HSE06 predicts that a two-dimensional structure of Ti$_{2}$Se$_{3}$S (biaxially strained in plane by +4.5%) has an E$_{vac}$ − E$_{VBM}$ of 6.89 eV.
PBEsol gives rhombohedral Zr$_{4}$C$_{3}$N [R-3m, No. 166] (biaxial ε$_{∥}$ = -0.75%, (0001) plane) an ε$_{zz}$ (z normal to the (0001) plane) of 0.425 %.
MACE-MPA-0+D3(BJ) (machine-learned potential) gives trigonal Sn$_{3}$SiSe$_{8}$ [P-3m1, No. 164] a B$_{0}$ of 30 GPa.
LDA predicts that CdZnHg2Te4 [P-42m] (+3% uniaxial strain along [001], other dimensions held) has a calculated band gap of 0.00 eV.
RPBE gives hexagonal Zr$_{3}$NbN$_{4}$ [P-6m2, No. 187] a density of states within about 0.2 eV of the Fermi energy of 0.383 states/eV per atom.
PBEsol gives MoN [P63/mmc] (+2% biaxial strain in the (0001) plane, other dimensions held) a density of states within about 0.2 eV of the Fermi energy of 0.395 states/eV per atom, a strain energy per atom of 20.34 meV/atom and a half-trace of the in-plane stress tensor (compression negative) of 15.72 GPa.
PET-OMat-S (machine-learned potential) predicts that rhombohedral BFO [R3m, No. 160] (at p = 2.5 GPa) has an average volume per atom of 13.1 Å³/atom. Experiment gives BiFeO3 (R3c) at ambient pressure a volume of 12.46 Å³/atom (298 K, diffraction).
SevenNet-0+D3(BJ) (machine-learned potential) predicts that tetragonal BeZnSnGeP4 [I-4, No. 82] (+0.75% shear strain between [001] and [110]) has a strain energy per atom of 0.114 meV/atom and a τ of 0.255 GPa.
HSE06 gives cubic BaPbTi$_{2}$O$_{6}$ [Fm-3m, No. 225] a calculated band gap of 3.07 eV.
TPSS gives TaNb3As2P2 [Cm] (remark: doubtful: it includes the strain energy of another functional's geometry) a formation energy of -0.81 eV atom⁻¹.
PBE predicts that cubic niobium mononitride [Fm-3m, No. 225] has an average volume per atom of 10.9 Å³/atom. In the lab, NbN (Fm-3m) shows a volume of 10.50 Å³/atom (diffraction).
PBE predicts that tetragonal As$_{2}$TaOsO$_{8}$ [I-4, No. 82] has a formation energy of -1.24 eV atom⁻¹.
PW91 gives orthorhombic ScInN$_{2}$ [Pmmn, No. 59] (remark: doubtful) an orientationally averaged effective hole mass (harmonic average) of 0.596 m_0.
PET-OMAD-S (machine-learned potential) predicts that tetragonal Pt$_{8}$In$_{2}$Sb [P4/mmm, No. 123] has a lowest q = 0 optical phonon frequency ν$_{opt}$ (minus sign if imaginary) of 49.85 cm⁻¹.
r²SCAN gives SrNiF4 [Cmc21] a net magnetization of 0.00 μB/atom.
r²SCAN predicts that rhombohedral Ga$_{4}$Cl$_{7}$ [R-3m, No. 166] (at p = 2 GPa) has a m$_{e}$* of 0.63 m_0.